Calculated properties

CaInF₃ [#160] was studied in DFT (r2SCAN), where its electronic part of the relative permittivity at the r²SCAN level equals 3.07.
ordered W₀.₅Mo₀.₅AsSe [#38] was studied in DFT (r2SCAN), where its magnetization M equals 0.00 μB per atom.
Within GW (G₀W₀@r2SCAN), K₂TeSe₂ [#36] (start: r²SCAN) is found to have a calculated band gap of 1.69 eV.
Within hybrid DFT (HSE06), NaScS₂ [#227] is found to have a calculated minimum vertical gap between the valence and conduction bands of 2.58 eV.
Within DD-r2SCANH, Si₃P₂ [#74] is found to have a bandgap difference (lowest direct − fundamental, DD-r2SCANH) of 0.00 eV.
Within hybrid DFT (HSE06), Sr₂NbN₃ [#36] is found to have a calculated band gap of 3.41 eV.
ZrBe2H2 [P6/mmm] was studied in DFT (r2SCAN), where its calculated density equals 4.43 g cm⁻³ and its density of states at the Fermi energy equals 0.07 per eV per atom.
NiBi₆Br [#8] was studied in r2SCAN+rVV10, where its density of states at the Fermi energy equals 0.25 per eV per atom.
BaI₃Br [#4] was studied in r2SCAN+rVV10, where its formation energy from the elements equals -1.32 eV atom⁻¹.
Within r2SCAN+rVV10, CsLiSn2O3 [R-3c] is found to have a formation energy from the elements of -1.67 eV atom⁻¹.
CsSbS₂ [#15] was studied in DFT (r2SCAN), where its electronic part of the relative permittivity at the r²SCAN level equals 4.34.
SrCaIBr3 [P21/c] was studied in r2SCAN, of the electrons alone, at long wavelengths, where its optical birefringence equals 0.018 and its real part of the refractive index equals 1.862.
Within DFT (PBE), LuCuHgSe₃ [#160] is found to have a calculated density of 7.40 g cm⁻³, an energy relative to the most stable decomposition products of 45 meV atom⁻¹ and a crystal binding energy relative to isolated atoms of 3.43 eV atom⁻¹.
BaHgIn [#44] was studied in DFT (r2SCAN), where its volume equals 32.1 A^3/atom.
Within r2SCAN with spin-orbit coupling, KAg₂P [#129] is found to have a signed inversion gap at the r2SCAN level (positive if normal, negative if inverted) of 0.86 eV.
Within DFT (r2SCAN), CsTaWO₆ [#46] is found to have a volume of 15.7 A^3/atom.
La₂NiOsSi₆ [#38] was studied in DFT (PBEsol), where its calculated density equals 6.70 g cm⁻³ and its density of states at the Fermi energy equals 0.38 per eV per atom.
η-TiNi3 [P63/mmc] was studied in r2SCAN, from the Fermi surface, where its mean plasma frequency equals 1.99 eV.
BaGa₆ [#123] was studied in DFT (r2SCAN), where its calculated density equals 5.93 g cm⁻³, its energy relative to the most stable decomposition products equals 77 meV atom⁻¹, its crystal binding energy relative to isolated atoms equals 3.01 eV atom⁻¹ and its density of states at the Fermi energy equals 0.36 per eV per atom.
Within rev-vdW-DF2, ThSe₂ [#11] is found to have a formation energy from the elements of -1.75 eV atom⁻¹.
Experiment gives SnSe2 (P-3m1) a band gap of 1.23 eV (piezoreflectance and absorption). Within derived from HSE06+D3 and from r2SCAN's bands fitted to HSE06's (with spin-orbit coupling), SnSe₂ [#166] (temperature: 300, bands: hse06, carriers: electrons, doping: 19) is found to have a calculated Eg (with SOC) of 0.77 eV.
ScRh5Ge3 [P63/m] was studied in DFT (r2SCAN), where its magnetization M equals 0.00 μB per atom.
RaAgTeF [P4/nmm] was studied in r2SCAN+rVV10, where its formation energy from the elements equals -2.15 eV atom⁻¹.
Within DFT (r2SCAN), SrTlGe [#156] is found to have a calculated density of 6.92 g cm⁻³, an energy relative to the most stable decomposition products of 82 meV atom⁻¹, a crystal binding energy relative to isolated atoms of 3.01 eV atom⁻¹ and a density of states at the Fermi energy of 0.37 per eV per atom.
Experimentally, VRh (P4/mmm) has a volume of 13.58 Å³/atom (diffraction). Within DFT (PBE), VRh [Cmmm] is found to have a volume of 13.7 A^3/atom.
Within DFT (r2SCAN), LiMgZnGa [#216] is found to have a volume of 15.7 A^3/atom.
Within DFT (r2SCAN), YNbB₄ [#55] is found to have a volume of 11.0 A^3/atom.
Within Boltzmann equation in PET-MAD, on a structure that the potential relaxed and DFT didn't, Ca₃Lu₂Ge₃O₁₂ garnet (temperature: 300) is found to have a MLIP-BTE fraction of phonon thermal conductivity arising from intermode tunneling at 300 K of 22 %, a proportion of heat-carrying phonon scattering due to 4-phonon interactions at 300 K (Peierls-Boltzmann equation, machine-learning force field) of 3 %, a phonon MFP at 50% of cumulative κL at 300 K from the Boltzmann transport equation with an MLIP of 31.1 nm, a BTE-calculated a-axis lattice thermal conductivity κL at T = 300 K using a machine learning potential (MLP) of 3.04 W m⁻¹ K⁻¹, a lattice thermal conductivity along the b axis at 300 K from the Boltzmann transport equation with a machine-learning potential of 3.04 W m⁻¹ K⁻¹ and a lattice contribution to the c-axis thermal conductivity at 300 K from Boltzmann transport theory with a machine learning potential (MLP) of 3.04 W m⁻¹ K⁻¹.
Within DFT (PBEsol), Sc₂SnC MAX phase is found to have a resistivity of a square wire of width 8 nm at 300 K of 27.0 μΩ-cm.
ScZrSi4 [Amm2] was studied in DFT (r2SCAN), where its lowest zone-centre optical mode frequency equals 174 1/cm and its highest Γ-point phonon frequency without LO–TO splitting equals 454 1/cm.
Within r2SCAN+rVV10, SbTeI [#12] is found to have a calculated Kane energy at the minimum direct band gap of 1.19 eV and a calculated offset of the absorption edge above Eg of 0.46 eV.
LuCd₂ [#191] was studied in r2SCAN+rVV10, where its magnetization M equals 0.00 μB per atom.